First-principles data

CsCl-type MgLi(110) surface, slab thickness = 19.4 Å by PET-OMat-S (machine-learned potential) => surface energy 0.61 J/m2
Ge2SiC (Pmn21), (100) surface, 7.7 Å film by DFT-LDA => computed band gap 0.00 eV
TiGeN2O (Cc, no. 9) by MACE-MPA-0+D3(BJ) (machine-learned potential) => bulk modulus 38 GPa
HfSiO4 (I4_1md, no. 109) by SevenNet-l3i5 (machine-learned potential) (remark: doubtful: the cell and its end members may not have kept one structure) => energy of mixing from SiO2 and HfO2 in the P42/mnm structure 155.0 meV/atom
ZrTiSe2Te2, neutral Se-on-Te antisite (next to 1 Ti and 2 Zr) in a sheet, 36-atom cell by DFT-LDA => work function 5.21 eV
Pb4O2SeTe (P2/m, no. 10) by DFT (PBE) => volume 24.6 Å³/atom
HfNbC2 (Pmmn, no. 59), Vac_{Nb} (q = 0), supercell of 32 atoms by DFT-LDA => density of states within about 0.4 eV of the Fermi level 0.273 states/eV per atom
C3Si7 (Imm2, no. 44) by GFN1-xTB (tight binding) (remark: doubtful: it relaxed to a cell whose proportions differ from the given one's by over 8%) => volume 15.0 Å³/atom
ordered Ba0.25Sr0.75ZrO3 (Pm, no. 6) by DFT (PBE) => density 5.512 g/cm³, mean distance to the nearest neighbour 2.207 Å, lattice constant a 5.878 Å, lattice constant b 8.312 Å, lattice constant c 5.901 Å, β of the conventional cell 90.13 °
In5Al2As7 (Cm, no. 8), Vac_{As} (q = 0) (site 2 of 7), relative to the pure elements, supercell of 42 atoms by MS2 (remark: doubtful: it includes the strain energy of another functional's geometry) => formation energy 2.70 eV
MnP, (001)-oriented film, thickness ≈ 9 Å, Sb substituted for the outermost P by DFT (PBE) => magnetic moment 1.06 μB/atom
Pb2OFCl(110) surface (Cmme, no. 67), slab thickness = 5.3 Å by DFT (PBEsol) => ionization potential 5.54 eV
3R-TaS2 (R3m, no. 160), nanosheet, 5-layer by PBE+D3(BJ) => cleavage energy 0.57 J/m2
Bi2GeO5 (Cmc21), neutral F interstitial, 32-atom cell, from the pure elements by r2SCAN meta-GGA => formation energy -0.85 eV
LaMn2Si2(101) surface (I4/mmm, no. 139), slab thickness = 7.4 Å by BLYP (remark: doubtful: it includes the strain energy of another functional's geometry) => surface energy 1.20 J/m2
awaruite (Ni3Fe), (111) facet, slab thickness = 8.2 Å by vdW-DF-C09 => magnetic moment 1.21 μB/atom
Ge2CO2 (I-4m2, no. 119), nanosheet, 2-layer by PBE+D3(BJ) => electron affinity 6.01 eV
wurtzite HgS(11-20) surface, slab thickness = 8.3 Å by rSCAN => ionization potential 5.98 eV [experiment: HgS (phase not stated): ionisation energy 5.9 eV (photoelectric threshold)]
SnSSe (P3m1, no. 156) by r²SCAN0 => computed widest gap near the Fermi level 2.176 eV, computed gap between filled and empty levels 2.176 eV [experiment: SnSSe (alloy, P-3m1): band gap 1.59 eV (nanostructure, diffuse reflectance)]
ordered CoGe0.5Si0.5(001) surface (P2_1, no. 4), slab thickness = 9.0 Å by PET-OMat-S (machine-learned potential) => surface energy 1.73 J/m2
1T-TiTe2 (P-3m1, no. 164), nanosheet, 3-layer by PBE+D3(BJ) => work function 4.83 eV [experiment: TiTe2 (1T-CdI2 type, P-3m1): work function 5.5 eV ((001) face, very-low-energy electron diffraction)]
ordered Al0.75Ga0.25As (P-43m, no. 215) by revPBE => formation energy -0.46 eV/atom
CsNbO3 (Pm-3m) by DFT-LDA => volume 13.5 Å³/atom [experiment: CsNbO3 (P21/c): volume 18.67 Å³/atom (diffraction)]
ordered Sr0.5Ba0.5H2(101) surface (P4/mmm, no. 123), slab thickness = 3.5 Å by HSEsol => ionization potential 5.03 eV